First-principles data

According to HSE06, Lu2TeO6 (space group P-31c) has a calculated E_g of 4.9 eV.

When SrCu2SiS4 (P3121) is measured, the band gap is 3.04 eV (powder, 295 K, diffuse reflectance). At the HSE06 level, SrCu2SiS4 (space group I-42m) shows a calculated E_g of 2.5 eV.